formula, symmetry, case, functional, remark, result, experiment
As1 I1 Na1 P1, P4mm, -, r2SCAN+rVV10, doubtful, hole mass (harmonic mean over directions) 0.920 m_e, -
Mo1 W3, P2/m, -0.8% (100) biaxial strain, EAM (force field), -, volume 15.7 Å³/atom, -
Cs2Se, P63/mmc, -, PBE, -, volume 43.8 Å³/atom, -
TaNbC2, Imm2, on the lattice of TaNbN2, PBE, -, mean distance to the nearest neighbour 2.235 Å; mean distance from the C site to its 6 nearest neighbours 2.236 Å, -
Mo1 S5 Se1 W2, -, "two-dimensional (2D) nanosheet, uniaxial strain εxx = +1%, x ∥ shortest lattice vector", HSE06@PBE, doubtful, electron affinity 3.73 eV, -
Y2HfZrO7, Cm, -, PBE, -, hole mass (harmonic mean over directions) 1.737 m_e, -
hexagonal CdTe, -, -1% (0001) biaxial strain, PBE, -, volume 35.8 Å³/atom, unstrained CdTe (F-43m): volume = 34.01 Å³/atom (diffraction)
C1 Ge1 Si1 Sn1, P3m1, -, PBEsol, -, lattice constant a 3.708 Å; lattice constant c 6.182 Å; density 5.221 g/cm³; mean distance to the nearest neighbour 2.103 Å, -
Y3VCo8, R3m, -, PBE, -, lattice constant a 5.065 Å; lattice constant c 23.71 Å, -
Mo3 S8 W1, Imm2, +0.5% (010) biaxial strain, GFN1-xTB (tight binding), doubtful: it relaxed to a cell whose proportions differ from the given one's by over 8%, mean electron mass 0.81 m_e, -
Cu1 H3 Zn1, Pm-3m, under 12 GPa pressure, PBE, -, lattice constant a 3.376 Å; density 5.694 g/cm³; mean distance to the nearest neighbour 1.828 Å; shortest distance from Zn to its first shell of neighbours 1.688 Å; longest distance from Zn to its first shell of neighbours 1.688 Å; change in volume -12.15 %, -
C1 O8 Si3, C2, -, LDA+U, -, volume 10.4 Å³/atom, -